According to PBEsol, Cu₂CdGeTe₄ in I-42m (on the lattice of Cu2ZnGeTe4) (remark: without LO-TO splitting) has a maximum zone-center phonon frequency (no LO-TO splitting) of 237 cm⁻¹. At the PBEsol level, MgPbSe₂ in P-3m1 (remark: without LO-TO splitting) shows a maximum zone-center phonon frequency (no LO-TO splitting) of 246 cm⁻¹. At the r2SCAN level, Cu₂GeS₂Se in Imm2 (-0.5% biaxial strain in the (001) plane) (remark: without LO-TO splitting) shows a maximum zone-center phonon frequency (no LO-TO splitting) of 389 cm⁻¹. According to MACE-MPA-0 (machine-learned potential), ordered K₀.₈Li₀.₂I in R-3m (remark: without LO-TO splitting) has a maximum zone-center phonon frequency (no LO-TO splitting) of 220 cm⁻¹. According to MACE-MPA-0 (machine-learned potential), Sr₂Pt₃Ge in R-3m (remark: without LO-TO splitting) has a maximum zone-center phonon frequency (no LO-TO splitting) of 168 cm⁻¹. According to r2SCAN, ordered LaHf₀.₅Zr₀.₅Ge in Immm (remark: without LO-TO splitting) has a maximum zone-center phonon frequency (no LO-TO splitting) of 189 cm⁻¹. According to BEEF-vdW, 1T-NbTe2 in P-3m1 (at 0.5 GPa) (remark: without LO-TO splitting) has a maximum zone-center phonon frequency (no LO-TO splitting) of 255 cm⁻¹. When NbTe2 (monoclinic distorted 1T, C2/m) at ambient pressure is measured, the highest zone-centre phonon is 254.1 cm⁻¹ (Raman spectroscopy). According to PBEsol, CSi5 in P3m1 (remark: without LO-TO splitting) has a maximum zone-center phonon frequency (no LO-TO splitting) of 720 cm⁻¹. According to HSE06, wurtzite ZnS in P63mc (remark: without LO-TO splitting) has a maximum zone-center phonon frequency (no LO-TO splitting) of 334 cm⁻¹. Experimentally, ZnS (F-43m) has a highest zone-centre phonon of 277 cm⁻¹ (Raman scattering at room temperature). At the PBEsol level, IrPt₂ in P-3m1 (remark: without LO-TO splitting) shows a maximum zone-center phonon frequency (no LO-TO splitting) of 178 cm⁻¹. At the PBEsol level, SnGe₂Te₃ in Cm (remark: without LO-TO splitting) shows a maximum zone-center phonon frequency (no LO-TO splitting) of 140 cm⁻¹. At the PBEsol level, Nb5Cr in Cmmm (-2.4% biaxial strain in the (010) plane) (remark: without LO-TO splitting) shows a maximum zone-center phonon frequency (no LO-TO splitting) of 253 cm⁻¹. At the GFN1-xTB (tight binding) level, rhombohedral Bi2Te3 in R-3m (-3.6% uniaxial strain along [1-100]) (remark: without LO-TO splitting) shows a maximum zone-center phonon frequency (no LO-TO splitting) of 179 cm⁻¹. When unstrained Bi2Te3 (tetradymite, R-3m) is measured, the highest zone-centre phonon is 134 cm⁻¹ (Raman spectroscopy). At the Stillinger-Weber (force field) level, cadmium monosulfide (CdS) in R3m (+2.25% biaxial strain in the (0001) plane) (remark: without LO-TO splitting) shows a maximum zone-center phonon frequency (no LO-TO splitting) of 372 cm⁻¹. Experiment gives CdS (F-43m) a highest zone-centre phonon of 246 cm⁻¹ (film, 4.1 nm, 100 K, in situ resonant Raman). At the r2SCAN level, CdSb2 in I4122 (-1.5% biaxial strain in the (110) plane) (remark: without LO-TO splitting) shows a maximum zone-center phonon frequency (no LO-TO splitting) of 180 cm⁻¹. According to MACE-MPA-0 (machine-learned potential), ZnAu₂Al in P4/mmm (remark: without LO-TO splitting) has a maximum zone-center phonon frequency (no LO-TO splitting) of 191 cm⁻¹.